Simulation summary

Compound; Symmetry; Case; measured; Functional; Remark; Result
orthorhombic CaPdO3; Cmcm; neutral vacant oxygen site (4-fold site), simulation box of 30 atoms; -; BEEF-vdW; -; "calculated largest E_g near the Fermi energy 0.217 eV; calculated occupied-unoccupied gap 0.217 eV"
monoclinic PbSnSSe; Cm; -; -; HSE06; -; "calculated largest E_g near the Fermi energy 1.341 eV; calculated occupied-unoccupied gap 1.341 eV"
triclinic K6CuSi2O8; P-1; -; -; DD-PBE0; -; "calculated largest E_g near the Fermi energy 6.068 eV; calculated occupied-unoccupied gap 6.068 eV; highest spin moment of any atom 0.746 Bohr magnetons"
triclinic RbAuS2O8; P-1; neutral vacant oxygen site (site 2 of 4), simulation box of 36 atoms; -; HSE06; -; "calculated largest E_g near the Fermi energy 3.433 eV; calculated occupied-unoccupied gap 3.433 eV"
orthorhombic ZnSO4; Pnma; arsenic-for-oxygen substitution (site 2 of 3), dopant: As, 3.12%; -; HSE06; doubtful; calculated largest E_g near the Fermi energy 2.453 eV
monoclinic SiSe2; P21/c; iodine-for-selenium substitution (site 2 of 4), 1/16 substitution; undoped SiSe2 (phase not stated): band gap 2.4 eV; r²SCAN+D4; -; "calculated largest E_g near the Fermi energy 1.421 eV; calculated occupied-unoccupied gap 0.000 eV"
palmierite-type Ba3V2O8; -; calcium-for-barium substitution (6-fold site), dopant: Ca, 16.7%; undoped Ba3V2O8 (R-3m): optical gap 3.57 eV (powder, diffuse reflectance edge); HSE06; -; "calculated largest E_g near the Fermi energy 5.476 eV; calculated occupied-unoccupied gap 5.476 eV"
InAl2As3; P3m1; P substituting for As (site 2 of 6), 1 in 24; -; PBEsol0; -; "calculated largest E_g near the Fermi energy 2.252 eV; calculated occupied-unoccupied gap 2.252 eV"
Cs2ZnS2; Ibam; -; -; LDA; -; "calculated largest E_g near the Fermi energy 2.355 eV; calculated occupied-unoccupied gap 2.355 eV"
orthorhombic BeSiN2; Pna21; -; -; LDA; -; "calculated largest E_g near the Fermi energy 4.950 eV; calculated occupied-unoccupied gap 4.950 eV"
monoclinic Sn3Ge7Si6; Cm; -; -; B3LYP; -; "calculated largest E_g near the Fermi energy 0.441 eV; calculated occupied-unoccupied gap 0.441 eV"
monoclinic CrGaSe3; Cc; lead-for-chromium substitution, 1/6 substitution; -; HSE06; -; "calculated largest E_g near the Fermi energy 0.436 eV; calculated occupied-unoccupied gap 0.376 eV; cell spin magnetic moment 14 Bohr magnetons; highest spin moment of any atom 3.170 Bohr magnetons"
triclinic BaCrP2O7; P-1; neutral vacant oxygen site (site 3 of 7), simulation box of 44 atoms; -; HSE06; -; "calculated largest E_g near the Fermi energy 4.096 eV; calculated occupied-unoccupied gap 4.096 eV; cell spin magnetic moment 16 Bohr magnetons; highest spin moment of any atom 3.346 Bohr magnetons"
stannite-type Cu2ZnSnS4; -; lead-for-copper substitution, 1/10 substitution; -; HSE06; -; "calculated largest E_g near the Fermi energy 1.016 eV; calculated occupied-unoccupied gap 0.000 eV"
ZnGeO3; Pnma; -; -; GW (G₀W₀@r²SCAN); -; "calculated largest E_g near the Fermi energy 4.095 eV; calculated occupied-unoccupied gap 4.095 eV"
tetragonal MgZnS2; P-4m2; gallium-for-zinc substitution, 1/8 substitution; -; AM05; -; "calculated largest E_g near the Fermi energy 2.051 eV; calculated occupied-unoccupied gap 0.000 eV"
rhombohedral TlIO3; R3m; neutral antisite iodine on the thallium sublattice, simulation box of 45 atoms; -; HSE06; -; "calculated largest E_g near the Fermi energy 2.501 eV; calculated occupied-unoccupied gap 1.113 eV; cell spin magnetic moment 2 Bohr magnetons; highest spin moment of any atom 1.310 Bohr magnetons"
stibnite (Sb2S3); -; beryllium-for-antimony substitution (5-fold site), 1/16 substitution; undoped Sb2S3 (antimonite, Pnma): band gap 1.7 eV; r2SCAN; -; "calculated largest E_g near the Fermi energy 1.496 eV; calculated occupied-unoccupied gap 0.000 eV"
RbAsO2; Pbcm; neutral As vacancy, 32-atom cell; -; PBE0; -; "calculated largest E_g near the Fermi energy 3.796 eV; calculated occupied-unoccupied gap 3.796 eV; cell spin magnetic moment 1 Bohr magnetons; highest spin moment of any atom 0.400 Bohr magnetons"
tetragonal Al3AsSb2; I-4m2; -; -; CAM-B3LYP; -; "calculated largest E_g near the Fermi energy 4.446 eV; calculated occupied-unoccupied gap 4.446 eV"
CaCu2SiS4; I-42m; Pd substituting for Cu, 1 in 8; -; r2SCAN; -; "calculated largest E_g near the Fermi energy 1.469 eV; calculated occupied-unoccupied gap 0.338 eV"
tetragonal GeSi4; I41/amd; phosphorus-for-germanium substitution, 1/10 substitution; Si0.8Ge0.2 (alloy, amorphous): optical gap 1.62 eV (film, hydrogenated (a-Si1-xGex:H), glow discharge); GFN1-xTB (tight binding); -; "calculated largest E_g near the Fermi energy 0.399 eV; calculated occupied-unoccupied gap 0.000 eV"
BeHg3Te4; I-42m; Cd substituting for Hg (site 2 of 2), 1 in 12; -; HSE06; -; "calculated largest E_g near the Fermi energy 0.885 eV; calculated occupied-unoccupied gap 0.885 eV"
Ag2HgBr4; I-42m; neutral Br-on-Hg antisite, 35-atom cell; -; HSE06; -; "calculated largest E_g near the Fermi energy 2.117 eV; calculated occupied-unoccupied gap 0.271 eV; cell spin magnetic moment 1 Bohr magnetons; highest spin moment of any atom 0.113 Bohr magnetons"
triclinic Pb3SeTe2; P-1; neutral interstitial tellurium, simulation box of 24 atoms; -; DD-r²SCANH; -; "calculated largest E_g near the Fermi energy 0.606 eV; calculated occupied-unoccupied gap 0.606 eV"
orthorhombic SeO2; Pmc21; bismuth-for-selenium substitution (site 2 of 2), 1/8 substitution; -; LDA; -; "calculated largest E_g near the Fermi energy 2.643 eV; calculated occupied-unoccupied gap 0.000 eV"
trigonal GeSb4S7; P-3m1; neutral interstitial germanium, simulation box of 36 atoms; -; HSE06; -; "calculated largest E_g near the Fermi energy 0.516 eV; calculated occupied-unoccupied gap 0.000 eV"
Ba2WO5; Pnma; Ce substituting for Ba (site 1 of 2), 1 in 8; undoped Ba2WO5 (Pnma): band gap 3.9 eV (powder, UV-vis diffuse reflectance); r²SCANh; -; "calculated largest E_g near the Fermi energy 2.275 eV; calculated occupied-unoccupied gap 0.000 eV; highest spin moment of any atom 0.991 Bohr magnetons"
trigonal In2GaN3; P31m; neutral vacant gallium site, simulation box of 36 atoms; -; SCAN0; -; "calculated largest E_g near the Fermi energy 1.632 eV; calculated occupied-unoccupied gap 1.632 eV; cell spin magnetic moment 3 Bohr magnetons; highest spin moment of any atom 0.627 Bohr magnetons"
monoclinic HfMo2O8; C2/c; selenium-for-oxygen substitution (3-fold site), 1/32 substitution; -; HSE06; -; "calculated largest E_g near the Fermi energy 2.435 eV; calculated occupied-unoccupied gap 2.435 eV"
cubic SnGe2N4; Fd-3m; neutral vacant tin site, simulation box of 28 atoms; -; LDA; -; "calculated largest E_g near the Fermi energy 0.583 eV; calculated occupied-unoccupied gap 0.583 eV"
orthorhombic BaIn2S2Se2; Cccm; neutral antisite barium on the indium sublattice, simulation box of 28 atoms; -; HSE06; -; "calculated largest E_g near the Fermi energy 2.369 eV; calculated occupied-unoccupied gap 0.000 eV; cell spin magnetic moment 1 Bohr magnetons; highest spin moment of any atom 0.233 Bohr magnetons"